{"formula": "trigonal CoFe2 (10-10) surface", "sg": "P-3m1, no. 164", "case": "13.7 Å film", "xc": "r2SCAN meta-GGA", "net spin moment [Bohr magnetons per atom]": 2.5}
{"formula": "orthorhombic CoFeSi", "sg": "Pnma, no. 62", "case": "Al_{Si} defect, 1 in 8", "xc": "DFT (PBEsol)", "near-Fermi-level density of states (DOS, window half-width ≈ 0.4 eV) [states/eV per atom]": 1.061, "degree of spin polarisation around E_F [%]": -31.80, "net spin magnetic moment per cell [Bohr magnetons]": 16.67, "largest atomic spin magnetic moment [Bohr magnetons]": 1.961}
{"formula": "A15 Nb3Al", "sg": "Pm-3n", "xc": "HSE12", "near-Fermi-level density of states (DOS, window half-width ≈ 0.4 eV) [states/eV per atom]": 0.929}
{"formula": "β-GaSe", "sg": "P6_3/mmc, no. 194", "case": "Ag_{Se} defect, 1 in 16", "xc": "DFT-LDA", "calculated electronic gap between occupied and empty levels [eV]": 0.000}
{"formula": "ScBi2SbSe6", "case": "sheet", "xc": "HSE06 hybrid DFT", "calculated largest gap near E_F [eV]": 1.353, "calculated electronic gap between occupied and empty levels [eV]": 1.353}
{"formula": "tetragonal Cu4YAs2 (001) surface", "sg": "P4_2/mnm, no. 136", "case": "9.7 Å film", "xc": "r2SCAN meta-GGA", "calculated band gap E_g [eV]": 0.0}
{"formula": "tetragonal CuSrSF (100) surface", "sg": "P4/nmm, no. 129", "case": "5.8 Å film", "xc": "DFT (PBEsol)", "electron affinity χ [eV]": 2.7}
{"formula": "Heusler InCu2Y (110) surface", "sg": "Fm-3m, no. 225", "case": "4.6 Å film", "xc": "HISS", "work function φ [eV]": 3.4}
{"formula": "tetragonal MnNa2SiSe4", "sg": "P-4, no. 81", "case": "V_{Mn}^0 defect (site 2 of 2), 32-atom cell", "xc": "DFT (PBEsol)", "net spin magnetic moment per cell [Bohr magnetons]": 5, "largest atomic spin magnetic moment [Bohr magnetons]": 4.217}
{"formula": "orthorhombic TlLu2F7 (100) surface", "sg": "Cmmm, no. 65", "case": "3.4 Å film", "xc": "HISS", "calculated minimum direct band gap [eV]": 7.348}
{"formula": "tetragonal Hf3Si2", "sg": "P4/mbm, no. 127", "case": "Ga_{Hf} defect (4-fold site), 1 in 18", "xc": "MACE-MPA-0 (machine-learned potential)", "energy of substitution [eV]": 1.3}
{"formula": "triclinic ZrBr2I2", "sg": "P-1, no. 2", "case": "V_{Zr}^0 defect, 30-atom cell, from the pure elements", "xc": "vdW-DF2", "remark": "doubtful: it includes the strain energy of another functional's geometry", "defect formation enthalpy ΔH_f [eV]": 7.4}
{"formula": "monoclinic Al2In3P5 (010) surface", "sg": "C2/m, no. 12", "case": "3.7 Å film", "xc": "DFT (PBEsol)", "remark": "doubtful: the gap is so narrow that the bands may be crossed or inverted", "calculated band gap E_g [eV]": 0.1, "lab value": "Al2In3P5 (alloy, P63mc): band gap = 2.23 eV (nanostructure, 300 K, photoluminescence)"}
{"formula": "triclinic CaSbO4", "sg": "P-1, no. 2", "case": "F_{O} defect (site 2 of 4), 1 in 16", "xc": "GW (G0W0@r²SCAN)", "calculated electronic gap between occupied and empty levels [eV]": 2.051}
{"formula": "hexagonal Al6MnSi2 (10-10) surface", "sg": "P-62m, no. 189", "case": "5.9 Å film", "xc": "HSE06 hybrid DFT", "near-Fermi-level density of states (DOS, window half-width ≈ 0.2 eV) [states/eV per atom]": 0.266, "largest atomic spin magnetic moment [Bohr magnetons]": 2.607}
{"formula": "orthorhombic BaH2TeO2F4", "sg": "Pmn2_1, no. 31", "xc": "SevenNet-0 (machine-learned potential)", "B_0 [GPa]": 37}